DFT results

tetragonal PtRb2H4 (I4/mmm, no. 139) was studied in optB88-vdW, where its elastic constant C33 equals 33.75 GPa, its elastic constant C44 equals 9.01 GPa, its Poisson's ratio (Hill average) equals 0.295, its longitudinal speed of sound in a polycrystal equals 2.522 km/s, its transverse speed of sound in a polycrystal equals 1.360 km/s and its elastic Debye temperature equals 164.8 K.
rutile NbO2 (P42/mnm) was studied in r2SCAN, where its elastic constant C33 equals 361.8 GPa, its elastic constant C44 equals 96.77 GPa, its Poisson's ratio (Hill average) equals 0.323, its longitudinal speed of sound in a polycrystal equals 8.220 km/s, its transverse speed of sound in a polycrystal equals 4.200 km/s and its elastic Debye temperature equals 615.8 K. Measurements on NbO2 (I41/a) find a Debye temperature of 597 K (from elastic constants, from low-temperature ultrasonic elastic constants). Measurements on NbO2 (tetragonal, I41/a) find a Poisson's ratio of 0.319 (296 K, Hill average from single-crystal constants, ultrasonic pulse), a longitudinal speed of sound of 7.877 km/s (298 K, Hill average from single-crystal constants, ultrasonic pulse) and a transverse speed of sound of 4.069 km/s (298 K, Hill average from single-crystal constants, ultrasonic pulse).
1T-PtSe2 was studied in optB88-vdW (remark: doubtful: it relaxed to a cell whose proportions differ from the given one's by over 8%), where its elastic constant C33 equals 30.73 GPa and its elastic constant C44 equals 18.87 GPa. In the lab, PtSe2 (layered, P-3m1) shows a C33 of 31.8 GPa (film, low-frequency Raman and coherent phonon spectroscopy).
Within LDA, trigonal PbGe3 (P3m1, no. 156) is found to have an elastic constant C33 of 120.1 GPa and an elastic constant C44 of 29.26 GPa.
Within PBE, tetragonal Li2ClF (P4/mmm, no. 123) is found to have an elastic constant C33 of 79.74 GPa, an elastic constant C44 of 29.44 GPa, a Poisson's ratio (Hill average) of 0.235, a longitudinal speed of sound in a polycrystal of 5.972 km/s, a transverse speed of sound in a polycrystal of 3.512 km/s and an elastic Debye temperature of 490.4 K.
Within PBE, beta-Si3N4 (P63/m before relaxation) is found to have an elastic constant C33 of 522.8 GPa and an elastic constant C44 of 99.80 GPa. In the lab, Si3N4 (P63/m) shows a C33 of 600 GPa (β, single crystal, single-crystal grains in sintered ceramic) and a C44 of 106 GPa (β, ceramic, single-crystal constants from X-ray elastic constants via Kröner model, pressureless sintered, X-ray diffraction sin²ψ).
trigonal ordered Cd0.5Zn0.5Te (P3m1, no. 156) was studied in LDA, where its elastic constant C33 equals 94.07 GPa, its elastic constant C44 equals 15.96 GPa, its Poisson's ratio (Hill average) equals 0.327, its longitudinal speed of sound in a polycrystal equals 3.541 km/s, its transverse speed of sound in a polycrystal equals 1.795 km/s and its elastic Debye temperature equals 192.0 K.
tetragonal TiWO4 (I-4m2, no. 119) was studied in PBE, where its elastic constant C33 equals 220.6 GPa and its elastic constant C44 equals 57.72 GPa.
Within PBEsol, tetragonal AgKO (I4/mmm, no. 139) is found to have an elastic constant C33 of 57.71 GPa, an elastic constant C44 of 8.78 GPa, a Poisson's ratio (Hill average) of 0.311, a longitudinal speed of sound in a polycrystal of 3.505 km/s, a transverse speed of sound in a polycrystal of 1.836 km/s and an elastic Debye temperature of 219.5 K.
tetragonal GaIn3N2As2 (P-4m2, no. 115) was studied in PBEsol, where its elastic constant C33 equals 113.5 GPa, its elastic constant C44 equals 34.87 GPa, its Poisson's ratio (Hill average) equals 0.370, its Vickers hardness (empirical estimate) equals 3.747 GPa, its longitudinal speed of sound in a polycrystal equals 4.414 km/s and its transverse speed of sound in a polycrystal equals 2.003 km/s.
Within LDA, tetragonal BHfN2Cl (I-4m2, no. 119) is found to have an elastic constant C33 of 316.0 GPa, an elastic constant C44 of 14.68 GPa, a Poisson's ratio (Hill average) of 0.402, a longitudinal speed of sound in a polycrystal of 5.611 km/s, a transverse speed of sound in a polycrystal of 2.272 km/s and an elastic Debye temperature of 325.5 K.
Within PBEsol, rhombohedral Ge3Si11 (R3m, no. 160) is found to have an elastic constant C33 of 180.4 GPa, an elastic constant C44 of 53.83 GPa, a Poisson's ratio (Hill average) of 0.214, a Vickers hardness (empirical estimate) of 9.049 GPa, a longitudinal speed of sound in a polycrystal of 7.429 km/s and a transverse speed of sound in a polycrystal of 4.481 km/s.
Within PBEsol, MgZr2As3Cl (P4/mmm) is found to have an elastic constant C33 of 193.9 GPa, an elastic constant C44 of 27.77 GPa, a Poisson's ratio (Hill average) of 0.279, a longitudinal speed of sound in a polycrystal of 5.317 km/s, a transverse speed of sound in a polycrystal of 2.943 km/s and an elastic Debye temperature of 350.7 K.
Within PBE, trigonal Al2YN3 (P-3m1, no. 164) is found to have an elastic constant C33 of 478.1 GPa, an elastic constant C44 of 121.5 GPa, a Poisson's ratio (Hill average) of 0.253, a longitudinal speed of sound in a polycrystal of 8.586 km/s, a transverse speed of sound in a polycrystal of 4.935 km/s and an elastic Debye temperature of 744.8 K.
GaAlAs2 (P3m1) was studied in LDA, where its elastic constant C33 equals 159.1 GPa, its elastic constant C44 equals 34.90 GPa, its Poisson's ratio (Hill average) equals 0.256, its Vickers hardness (empirical estimate) equals 6.516 GPa, its longitudinal speed of sound in a polycrystal equals 5.349 km/s and its transverse speed of sound in a polycrystal equals 3.064 km/s.
Sn2GeSi (P-4m2) was studied in LDA, where its elastic constant C33 equals 101.1 GPa, its elastic constant C44 equals 50.74 GPa, its Poisson's ratio (Hill average) equals 0.226, its Vickers hardness (empirical estimate) equals 6.211 GPa, its longitudinal speed of sound in a polycrystal equals 4.684 km/s and its transverse speed of sound in a polycrystal equals 2.788 km/s.
Within PBEsol, rhombohedral ordered Ga0.5Al0.5Sb (R3m, no. 160) is found to have an elastic constant C33 of 103.8 GPa and an elastic constant C44 of 26.34 GPa.
Within PBEsol+D3, rhombohedral CsGeCl3 (R3m, no. 160) (remark: doubtful: this method may have relaxed the cell to another structure than the given one) is found to have an elastic constant C33 of 42.54 GPa, an elastic constant C44 of 22.09 GPa, a Poisson's ratio (Hill average) of 0.230, a longitudinal speed of sound in a polycrystal of 3.720 km/s, a transverse speed of sound in a polycrystal of 2.204 km/s and an elastic Debye temperature of 238.0 K.
Within PBE, tetragonal TaBe12 (I4/mmm, no. 139) is found to have an elastic constant C33 of 260.2 GPa and an elastic constant C44 of 150.9 GPa.
Within PBEsol, hexagonal NbNaSe2 (P63/mmc, no. 194) is found to have an elastic constant C33 of 114.4 GPa and an elastic constant C44 of 36.69 GPa.
YSc2GaN4 (I4/mmm) (on the lattice of YSc2InN4) was studied in r²SCAN+D3(BJ), where its elastic constant C33 equals 218.7 GPa, its elastic constant C44 equals 131.4 GPa, its Poisson's ratio (Hill average) equals 0.219, its longitudinal speed of sound in a polycrystal equals 7.634 km/s, its transverse speed of sound in a polycrystal equals 4.577 km/s and its elastic Debye temperature equals 650.3 K.
Within rev-vdW-DF2, BP (P-6m2) is found to have an elastic constant C33 of 27.60 GPa and an elastic constant C44 of 6.39 GPa.
rhombohedral HfCs4GeCl12 (R-3m, no. 166) was studied in PBEsol, where its elastic constant C33 equals 20.50 GPa, its elastic constant C44 equals 5.43 GPa, its Poisson's ratio (Hill average) equals 0.272, its longitudinal speed of sound in a polycrystal equals 2.279 km/s, its transverse speed of sound in a polycrystal equals 1.276 km/s and its elastic Debye temperature equals 135.7 K.
tetragonal ordered Sn0.25Si0.75 (P-4m2, no. 115) was studied in r2SCAN, where its elastic constant C33 equals 132.7 GPa and its elastic constant C44 equals 62.81 GPa.